| Formula | Symmetry | System | Functional | Result | observed |
|---|---|---|---|---|---|
| TaVO5 | Pmn21 | -0.8% biaxial strain in the (010) plane | PBE | a 3.726 Å; unit-cell parameter b 4.015 Å; lattice parameter c 12.38 Å; mass density 5.593 g/cm^3; average nearest-neighbor distance ⟨d_NN⟩ 1.780 Å; minimum distance from O to its nearest neighbors 1.595 Å | - |
| Ga4As3Bi | Pmm2 | +0.75% biaxial strain in the (001) plane | r2SCAN | a 4.151 Å; unit-cell parameter b 8.322 Å; lattice parameter c 5.799 Å; mass density 5.907 g/cm^3; average nearest-neighbor distance ⟨d_NN⟩ 2.500 Å; minimum distance from As to its nearest neighbors 2.451 Å | - |
| ZrHf2S4Se2 | P3m1, trigonal | biaxially strained by +1% in the (0001) plane | PBE+D3(BJ) | a 3.688 Å; lattice parameter c 17.48 Å; mass density 5.926 g/cm^3; average nearest-neighbor distance ⟨d_NN⟩ 2.581 Å; minimum distance from Hf to its nearest neighbors 2.545 Å; largest Hf–ligand distance in the first coordination shell 2.678 Å | - |
| Ba2Al4AsP3 | P21, monoclinic | - | PBE | a 7.423 Å; unit-cell parameter b 9.858 Å; lattice parameter c 7.592 Å; mass density 3.638 g/cm^3; average nearest-neighbor distance ⟨d_NN⟩ 2.595 Å; cell angle beta (conventional cell) 115.2 degrees | - |
| MgAl2CGe | P3m1, trigonal | at 6 GPa | r2SCAN | a 3.685 Å; lattice parameter c 6.135 Å; mass density 3.749 g/cm^3; average nearest-neighbor distance ⟨d_NN⟩ 2.243 Å; minimum distance from C to its nearest neighbors 2.043 Å; largest C–ligand distance in the first coordination shell 2.156 Å | - |
| brunogeierite (GeFe2O4) | - | - | PBE | a 8.453 Å; mass density 5.462 g/cm^3; average nearest-neighbor distance ⟨d_NN⟩ 1.896 Å; minimum distance from O to its nearest neighbors 1.803 Å; largest O–ligand distance in the first coordination shell 1.803 Å | a = 8.411 Å (spinel), density 5.51 g/cm³ (brunogeierite, calculated from X-ray cell) |
| Ho2O2Se | P-3m1, trigonal | - | PBEsol | a 3.782 Å; lattice parameter c 6.766 Å; mass density 8.734 g/cm^3; average nearest-neighbor distance ⟨d_NN⟩ 2.392 Å | a = 3.807, c = 6.766 Å (hexagonal La2O3 type) |
| In3GaAl2N6 (indium gallium aluminum nitride) | P3m1, trigonal | - | r2SCAN | a 3.334 Å; lattice parameter c 16.38 Å; mass density 5.817 g/cm^3; average nearest-neighbor distance ⟨d_NN⟩ 1.989 Å; minimum distance from Al to its nearest neighbors 1.877 Å; largest Al–ligand distance in the first coordination shell 1.999 Å | - |
| Li2AuSn | F-43m | +2.4% biaxial strain in the (111) plane | r2SCAN | a 6.562 Å; mass density 7.754 g/cm^3; average nearest-neighbor distance ⟨d_NN⟩ 2.766 Å; minimum distance from Au to its nearest neighbors 2.751 Å; largest Au–ligand distance in the first coordination shell 2.871 Å; ε_⊥ (normal to the (111) plane) -0.836 % | unstrained Li2AuSn (F-43m): a = 6.438 Å (diffraction) |
| ellisite (Tl3AsS3) | - | at 6 GPa | r2SCAN | a 9.178 Å; lattice parameter c 6.725 Å; mass density 7.964 g/cm^3; average nearest-neighbor distance ⟨d_NN⟩ 2.552 Å; minimum distance from S to its nearest neighbors 2.236 Å; largest S–ligand distance in the first coordination shell 2.236 Å | Tl3AsS3 (R3m) at ambient pressure: a = 9.571, c = 6.989 Å (single crystal, single-crystal diffraction); Tl3AsS3 (ellisite, R3m) at ambient pressure: density 7.18 g/cm³ (calculated from X-ray cell) |
| CaNi2B2O7 | R-3c, rhombohedral | - | PBE+U | a 4.932 Å; lattice parameter c 47.58 Å | - |
| D022 VNi3 | I4/mmm | at 4 GPa | PBE | a 3.507 Å; lattice parameter c 7.173 Å; mass density 8.545 g/cm^3; average nearest-neighbor distance ⟨d_NN⟩ 2.480 Å; minimum distance from Ni to its nearest neighbors 2.480 Å; largest Ni–ligand distance in the first coordination shell 2.508 Å | VNi3 (I4/mmm) at ambient pressure: a = 3.54, c = 7.22 Å (diffraction) |